First-principles data

Ti3GeN(130) slab [Cmcm, #63] by DFT-r2SCAN -> work function 4.03 eV
M'-LuTaO4 [P2/c], Mg on Lu's site by r2SCAN, against HSE06's band edges -> defect's donor level, below the conduction-band bottom 4.82 eV, defect's acceptor level, above the valence-band top 0.94 eV, defect's deepest level, from the nearer band edge 0.94 eV
BaO [F-43m] by the study of doping limits (r2SCAN, against HSE06's band edges) -> n-type doping limit below the conduction-band bottom -0.99 eV, p-type doping limit above the valence-band top -0.07 eV
LiSr4Si4N8F [P4nc, #104] by r2SCAN+U ΔSCF, scaled to measurement -> estimated energy of Ce³⁺'s lowest 4f-5d absorption 2.76 eV
Mo6Ni7 [R-3m, #166] by DFT-r2SCAN (remark: the magnetic order is undecided) -> largest atomic moment 0.46 μB, magnetisation 0.24 T, size of the spin polarisation at Fermi level 2 %, lead of parallel spins over the best other order 3 meV per magnetic atom
Mg3Au2In [Pmc2_1, #26] by DFT-r2SCAN -> volume 19.7 Å³ per atom
ordered Mg0.75Hg0.25O [Pm-3m, #221] by DFT-r2SCAN -> energy of formation -2.06 eV per atom
cesium hexafluoroantimonate [R-3, #148] by DFT-r2SCAN -> volume 18.1 Å³ per atom [measured: volume = 18.62 Å³/atom (diffraction)]
FeAs3O9 [Cc], (111) surface by r2SCAN+U (remark: may be polar) -> surface energy 0.67 J/m²
MnCo2 [P-3m1, #164], beryllium in an interstitial position by DFT-r2SCAN -> binding energy of one added Be atom -1.87 eV, volume that one added Be atom takes up 12.0 Å³, change of the cell's net moment with one Be atom added 0.07 μB
Sc6Pt5(015) slab [Immm, #71] by r2SCAN+rVV10 -> surface energy 1.55 J/m²
Ba3Pb2MgO8 [Pm] by DFT-r2SCAN -> energy of formation -2.08 eV per atom
Sc2PCl2 [P-3m1, #164] by DFT-r2SCAN -> density 2.89 g/cm³, energy above competing phases -46 meV/atom, cohesive energy 4.92 eV/atom, states at Fermi level 0.28 per eV per atom
Nb3Mo7 [C2/m, #12] by r2SCAN+rVV10 -> net moment 0.00 μB per atom
CoRh2Se4 [C2/m] by DFT-r2SCAN (remark: without spin-orbit coupling) -> computed band gap 0.00 eV
CuZn2GaS4 [I-42m, #121], neutral copper vacancy by DFT-r2SCAN -> change of the net moment by a vacancy 0.00 μB
AgHg2AlTe4(110) slab [I-42m, #121] by r2SCAN+rVV10 -> surface energy 0.35 J/m²
Ce3GaC [Pm-3m, #221] by DFT-r2SCAN -> shear modulus 44 GPa, Young's modulus 107 GPa
Ti2GaO(10-11) slab [P6_3/mmc, #194] by DFT-PBEsol -> surface energy 1.52 J/m²
CaRhTeO6 [P312] by r2SCAN+rVV10 (remark: the magnetic order is undecided) -> largest atomic moment 0.50 μB, magnetisation 0.10 T, lead of parallel spins over the best other order 0.0 meV per magnetic atom
Sc11Os4 [Fm-3m] by DFT-r2SCAN -> energy of formation -0.39 eV per atom
chalcopyrite CuBSe2 [I-42d] by DD-RSH-CAM with spin-orbit coupling -> computed excess of the least direct gap over the band gap by DD-RSH-CAM 0.00 eV
Sc6Ni2Pd [Immm] by DFT-r2SCAN -> volume 19.2 Å³ per atom
Pb3O2Br2(001) slab [C2/m, #12] by DFT-r2SCAN -> adsorption energy of whole NH3 in r2SCAN -0.29 eV
La2ZrN [Immm] by r2SCAN+rVV10 -> volume 25.8 Å³ per atom
Ba4LaS5 [I4/m] by r2SCAN+rVV10 -> energy of formation -2.42 eV per atom
PrY7Pd40Sn8 [I4/mmm, #139] by DFT-r2SCAN (remark: 4f moments left out) -> net moment 0.00 μB per atom
Hf8Zr2NiSb5 [I422] by DFT-r2SCAN -> density 11.34 g/cm³, energy above competing phases 37 meV/atom, cohesive energy 5.56 eV/atom, states at Fermi level 0.59 per eV per atom
Pb15VS48 [P1, #1] by DFT-HSE06 -> computed least direct gap 0.71 eV
FeCo4Ni4 [I4/mmm, #139] by DFT-r2SCAN -> mean energy of a set of vacancies 1.69 eV
clinopyroxene ZnSiO3 [C2/c] by a hybrid's calculation of manganese's light (HSE06 ΔSCF on r2SCAN+U's structure, scaled to measurement) -> energy of Mn²⁺'s emission 1.839 eV
Ca3Bi2Te6 [R-3m], neutral Te vacancy by r2SCAN+rVV10 -> change of the net moment by a vacancy 0.00 μB